{"formula": "wurtzite InN", "xc": "GGA-PBE", "mean atomic volume [Å³/atom]": 16, "lab value": "volume 15.39 Å³/atom (diffraction)"}
{"formula": "Ti-Nb-Co compound Ti3NbCo8", "sg": "P-4m2, tetragonal", "case": "uniaxial [110] strain of -1%", "xc": "GGA-PBEsol", "mean atomic volume [Å³/atom]": 12}
{"formula": "Al2InGaO6 (aluminum indium gallium oxide)", "sg": "R3, rhombohedral", "case": "uniaxial [11-20] strain of +1.6%", "xc": "PET-OMAD-S+D3(BJ) (machine-learned potential)", "mean atomic volume [Å³/atom]": 10}
{"formula": "Li4NaF5 (lithium sodium fluoride)", "sg": "I4/mmm, tetragonal", "xc": "GGA-PBEsol", "mean atomic volume [Å³/atom]": 9}
{"formula": "In2AlAsSb2", "sg": "Imm2, orthorhombic", "case": "under biaxial strain of -3% in the (001) plane", "xc": "DFT-LDA", "mean atomic volume [Å³/atom]": 29}
{"formula": "Mg4HfSnO8", "sg": "C2/m", "xc": "r²SCAN", "mean atomic volume [Å³/atom]": 12}
{"formula": "Al6N5P", "sg": "P-6m2, hexagonal", "xc": "PET-OMat-S+D3(BJ) (machine-learned potential)", "mean atomic volume [Å³/atom]": 17}
{"formula": "SnGe3SSe3", "sg": "Pm, monoclinic", "case": "uniaxial [001] strain of +1.5%", "xc": "rev-vdW-DF2", "mean atomic volume [Å³/atom]": 24}
{"formula": "Nb2S5 (niobium sulfide)", "sg": "I4/mmm, tetragonal", "case": "P = 7.5 GPa", "xc": "PET-OMat-S (machine-learned potential)", "mean atomic volume [Å³/atom]": 27}
{"formula": "B2 RuAl", "case": "under biaxial strain of +1.2% in the (001) plane", "xc": "GGA-PBEsol", "mean atomic volume [Å³/atom]": 13, "lab value": "unstrained RuAl (Pm-3m): volume 13.39 Å³/atom (diffraction)"}
{"formula": "Na6SbBi", "sg": "P-6m2, hexagonal", "xc": "PET-MAD-S 1.6 (machine-learned potential)", "mean atomic volume [Å³/atom]": 30}
{"formula": "Ba2LaSbO6", "sg": "R-3, rhombohedral", "xc": "MACE-MPA-0 (machine-learned potential)", "mean atomic volume [Å³/atom]": 17}